Computed values

crystal	symmetry	system	method	remark	result	experimental value
Ga₂AlBP₃Sb	P3m1	ε_biax = +1.5% in the (0001) plane	r2SCAN	-	mean atomic volume 20.5 Å^3/atom	-
Ag₃In₅	Cm	-	PET-MAD-S 1.6 (machine-learned potential)	-	heat of formation 0.02 eV per atom	-
Ti₂SiCrC₄	P3m1	-	MACE-MPA-0 (machine-learned potential)	-	bulk modulus B_0 155 GPa	-
TiAl₇	Fm3̄m	ε_biax = +1% in the (001) plane	OFR2	-	mean density of states in a window of roughly ±0.2 eV centred on E_F 0.640 states/eV per atom; energy relative to the unstrained structure 1.308 meV/atom; average in-plane normal stress (+ tensile, − compressive) 1.473 GPa	-
Cu₂ZnSnSe₂Te₂	C2	uniaxial strain ε = +2.25% along [001]	HSE06	-	theoretical band-gap energy 0.54 eV	-
CdO	Fm-3m	-0.8% biaxial strain in the (001) plane	PET-OMat-S (machine-learned potential)	-	mean atomic volume 13.6 Å^3/atom	unstrained CdO (Fm-3m): volume = 12.94 Å³/atom (diffraction)
LaZnHfAs₃	P2₁/m	[001] axis strained by +2.4%, remaining dimensions unchanged	PET-MAD-S 1.6 (machine-learned potential)	-	energy relative to the unstrained structure 4.621 meV/atom; stress along the uniaxial loading direction (positive for tension) 2.555 GPa	-
Ni₃CuInBi	P3m1	-	LDA	doubtful: it includes the strain energy of another functional's geometry	heat of formation 0.13 eV per atom	-
Ag₄Ru₅	I4/mmm	-	LDA	doubtful: it includes the strain energy of another functional's geometry	heat of formation 0.21 eV per atom	-
2H-Si	-	[0001], [11̄00] shear strain component = +2.25%	HISS	-	theoretical band-gap energy 1.21 eV	unstrained Si (4H, P63/mmc): optical gap = 1.2 eV (single crystal)
C₂₀H₁₆Br₂	P1̄	ε_biax = -0.75% in the (001) plane	HSE06+D3	-	maximum first-shell C–neighbour separation r_max 1.485 Å; lattice strain perpendicular to the (001) planes 0.117 %	-
Ba₄Zn₆TlCdSn₈	I4̄2m	-	r²SCAN+SOC	-	mean density of states in a window of roughly ±0.4 eV centred on E_F 0.267 states/eV per atom	-
AgHgF3	Pm-3m	-	r2SCAN	-	mean density of states in a window of roughly ±0.2 eV centred on E_F 0.126 states/eV per atom	-
Ca₂PbBiO₆	R3	ε_biax = -1.5% in the (101̄0) plane	PBEsol	-	mean atomic volume 14.3 Å^3/atom	-
KNiSbBr₂Cl₄	C2	-	PBEsol	-	total magnetic moment per atom 0.22 μ_B/atom	-
MgCdCu3Sn	P63mc	on the lattice of MgCdCu3Ga	PBEsol+D3	-	mean density of states in a window of roughly ±0.4 eV centred on E_F 0.241 states/eV per atom	-
La₂Bi₂In₂O	I4/mmm	-	PBEsol	-	heat of formation -0.70 eV per atom	-
Bi₄As₂Se₃	P3̄m1	uniaxial strain ε = -0.75% along [11̄00]	rev-vdW-DF2	-	energy relative to the unstrained structure 0.366 meV/atom; stress along the uniaxial loading direction (positive for tension) -0.542 GPa	-
IrCo3Ni	Imm2	-2% biaxial strain in the (010) plane	SOGGA	-	mean density of states in a window of roughly ±0.4 eV centred on E_F 1.304 states/eV per atom; largest atomic spin magnetic moment 1.622 μB	-
BaSnO₃	Pm3̄m	at 12 GPa	PET-OMat-S (machine-learned potential)	-	mean atomic volume 13.6 Å^3/atom	BaSnO3 (Pm-3m) at ambient pressure: volume = 13.87 Å³/atom (diffraction)
WTeO₆	Cmmm	-	PBEsol	doubtful	hole eff. mass (directional harmonic avg.) 1.684 m_e	-
InS	Pnnm	[001] axis strained by +1.5%, remaining dimensions unchanged	TASK	doubtful: a control may not isolate what it is meant to, or may not be quite as described	hole eff. mass (directional harmonic avg.) 0.721 m_e	-
KTaO₃	R3̄	-	MS2	-	theoretical lowest direct band-gap energy E_dir 4.892 eV	KTaO3 (Pm-3m): smallest direct gap = 4.35 eV (single crystal, spectroscopic ellipsometry)
TlPbSbBr₆	P312	-	rSCAN	-	heat of formation -0.99 eV per atom	-
TiIn₂AlO₆	R3	ε_biax = -2% in the (0001) plane	r²SCAN-L	-	mean density of states in a window of roughly ±0.2 eV centred on E_F 0.461 states/eV per atom; spin polarization near E_F 95.22 %; largest atomic spin magnetic moment 0.789 μB	-
C₁₂H₁₄Cl₄N₄O₂Pt	P1̄	-	LDA	doubtful	hole eff. mass (directional harmonic avg.) 7.672 m_e	-
NiAuIn₄	P4/mmm	-	PET-OMat-S (machine-learned potential)	without LO-TO splitting	highest phonon wavenumber at q = 0 (without LO–TO splitting) 169 cm⁻¹	-
Mg2CdZnS4	P3m1	+2.4% biaxial strain in the (0001) plane	GW (G0W0 from r²SCAN)	-	theoretical lowest direct band-gap energy E_dir 3.346 eV	-
NbCo4Ge3	I4/mmm	-	PBEsol	-	transverse acoustic velocity v_T in polycrystalline form 2.268 km s⁻¹; elastic Debye temperature θ_D 331.3 K	-
InGaAs₂	Pmm2	-	WC	doubtful	average v_F 10.52 10⁵ m/s	-
MgHgS₂	P3m1	-	SCAN+rVV10	-	heat of formation -0.93 eV per atom	-
Ag₂CoI₄	P4̄2m	magnetic ordering: 120° spiral	PBEsol	-	total magnetic moment per atom 0.00 μ_B/atom	-